Task: estimate the r²SCAN result for NiCu3O6 [Cmmm].
Answer: average volume per atom 9.7 Å³/atom

Q: What does HSE give for La2Se2HF [P-6m2]?
A: The bulk modulus is 80 GPa.

Task: estimate the GW (G0W0 from PBEsol) result for B8 BaO (-0.8% (11-20) biaxial strain).
Answer: calculated Eg 3.71 eV
In the lab, unstrained BaO (rocksalt, Fm-3m) shows a band gap of 4.0 eV.

Q: What does r²SCAN give for GdPd2Si2 [I4/mmm] (-1.5% axial strain in the [001] direction)?
A: The calculated Eg is 0.00 eV.

Task: estimate the DFT-LDA result for TiPt4S3Se7 [P3m1].
Answer: calculated Eg 0.00 eV

Q: What does GGA-PBEsol give for Sr5N2SeS [Cm]?
A: The calculated minimum direct energy gap is 0.843 eV.

Task: estimate the BLYP result for B2AsBi [R3m].
Answer: calculated minimum direct energy gap 0.229 eV

Q: What does r²SCAN give for MnTeS2 [R-3m] (+2% biaxial strain in the (0001) plane) (remark: doubtful)?
A: The M_orb for the most magnetic atomic species is 0.002 Bohr magnetons, the strain energy per atom is 5.762 meV per atom and the direction-averaged in-plane stress σip (positive for tension) is 1.989 GPa.

Q: What does r²SCAN give for HfCuSiAs [P4/nmm] (+0.75% shear strain between [001] and [100])?
A: The electronic density of states near the Fermi level (within about 0.2 eV) is 0.158 states/eV per atom, the strain energy per atom is 0.207 meV per atom and the σ_shear is 0.562 GPa.

Task: estimate the r²SCAN result for NbNi3 [Pmmn] (-3% uniaxial strain along [100]).
Answer: average volume per atom 11.9 Å³/atom
Experimentally, unstrained NbNi3 (Pmmn) has a volume of 12.44 Å³/atom (diffraction).

Task: estimate the vdW-DF-cx result for LaFI2 [R3m].
Answer: lowest zone-centre optic mode frequency (negative when imaginary) 69.24 cm⁻¹

Q: What does GGA-PBEsol give for wurtzite ZnTe?
A: The calculated Eg is 1.27 eV.
In experiments on ZnTe (P63mc), the band gap is 2.3 eV (nanostructure, micro-photoluminescence of single nanowires at room temperature).

Task: estimate the PET-OMAD-S (machine-learned potential) result for NaGaCl3Br [Cm] (-2.4% axial strain in the [010] direction).
Answer: average volume per atom 29.8 Å³/atom

Q: What does WC give for MgLaIrGe2 [I-4m2]?
A: The electronic density of states near the Fermi level (within about 0.2 eV) is 0.492 states/eV per atom.

Task: estimate the DFT-LDA result for C20H16Br2 [P-1] (at 3 gigapascals).
Answer: calculated minimum direct energy gap 3.150 eV

Q: What does GGA-PBEsol give for SrCuSF [P4/nmm] (-2.4% uniaxial strain along [001])?
A: The calculated minimum direct energy gap is 1.701 eV.
Measurements on unstrained SrCuSF (P4/nmm) find a band gap of 3.1 eV.

Q: What does MS1 give for CsK2MnSe4 [I-42m] (all spins aligned parallel)?
A: The magnetization M is 0.25 μB/atom.

Q: What does MVS give for Ba2CoOsO6 [P4/mmm] (P4/mmm atomic arrangement with 67% mixed pairs)?
A: The magnetization M is 0.62 μB/atom.

Task: estimate the GGA-PBEsol result for VTiTaO6 [P42nm].
Answer: magnetization M 0.22 μB/atom

Task: estimate the r2SCAN+rVV10 result for hexagonal SrNiO3 [P63/mmc] (uniaxial [1-100] strain of +3%, laterally clamped).
Answer: calculated minimum direct energy gap 1.848 eV

Q: What does GAM give for UNiGa [P-62m] (remark: doubtful)?
A: The average volume per atom is 18.1 Å³/atom.
When it is measured, the volume is 17.32 Å³/atom (diffraction).

Q: What does r2SCAN+rVV10 give for Mo4SeTe7 [P3m1] (biaxially strained by -3.6% in the (0001) plane, cell otherwise fixed) (remark: doubtful: two programs disagree under rev-vdW-DF2)?
A: The me* is 0.46 m_e.

Q: What does GGA-PBEsol give for Cu2ZnSiS3Te [Amm2] (Cm atomic arrangement with 42% mixed pairs)?
A: The calculated Eg is 0.61 eV.

Q: What does r²SCAN give for NbMo2SiC4 [P3m1] (P3m1 atomic arrangement with 40% mixed pairs)?
A: The calculated Eg is 0.00 eV.